Calculated properties

* C3F4 (space group Pbcn, orthorhombic): HSE calculated band gap Eg 6.65 eV
* CsTbMo2O8 (space group Pccm): HSE (remark: 4f levels left out) calculated band gap Eg 4.98 eV
* NiRh3O8 (space group Fmmm): r2SCAN+U calculated band gap Eg 0.00 eV
* CdZnO2 (space group Pmc21): HSE calculated band gap Eg 1.59 eV
* ZnTa2F12 (space group R-3, rhombohedral): HSE calculated band gap Eg 8.40 eV
* CsHf3Sb2 (space group P-3m1, trigonal): r2SCAN+rVV10 calculated band gap Eg 0.00 eV
* Sr2NiTaO6 (space group I4/m, tetragonal): HSE calculated band gap Eg 1.10 eV
* BaMg2Sb2 (space group P-3m1): r2SCAN+rVV10 calculated band gap Eg 1.16 eV
* 1T-Sc2CCl2: GW (G0W0 from r2SCAN) calculated band gap Eg 2.01 eV
* lead chromate (space group I41/amd, tetragonal): HSE calculated band gap Eg 2.84 eV; vs measured: PbCrO4 (P21/c): band gap = 2.3 eV
* Mg7Ge9O24 (space group P1): HSE calculated band gap Eg 3.48 eV
* Cu2SiS3 (space group Cmc21, orthorhombic): r2SCAN+rVV10 calculated band gap Eg 1.52 eV; vs measured: Cu2SiS3 (phase not stated): band gap = 2.56 eV
* Lu2MoO6 (space group C2/c): HSE calculated band gap Eg 3.19 eV
* Nb9O21(PO4) (space group C2): HSE calculated band gap Eg 3.71 eV
* CuBS2 (space group Pna21, orthorhombic): HSE calculated band gap Eg 3.31 eV; vs measured: CuBS2 (I-42d): band gap = 3.61 eV (powder, UV-Vis diffuse reflectance)
* SrVN2 (space group P4/nmm, tetragonal): r2SCAN+rVV10 calculated band gap Eg 0.28 eV
* CsPt2Ga (space group I-42d, tetragonal): r2SCAN+rVV10 calculated band gap Eg 0.07 eV
* ZrFeSi (space group Pnma, orthorhombic): r²SCAN calculated band gap Eg 0.00 eV
* Al24SnGe4TcO48 (space group Cm, monoclinic): HSE calculated band gap Eg 3.01 eV
* Al12Mo12O35N (space group Cm): r2SCAN+U calculated band gap Eg 1.45 eV
* Sc3GeS2 (space group P6322, hexagonal): r²SCAN calculated band gap Eg 0.00 eV
* PdHfF8 (space group C2/m, monoclinic): HSE calculated band gap Eg 2.75 eV
* Sc3TaO7 (space group Cmcm, orthorhombic): r²SCAN calculated band gap Eg 3.65 eV
* AcMg3Sb3 (space group R-3, rhombohedral): G0W0 with spin-orbit coupling calculated band gap Eg 1.44 eV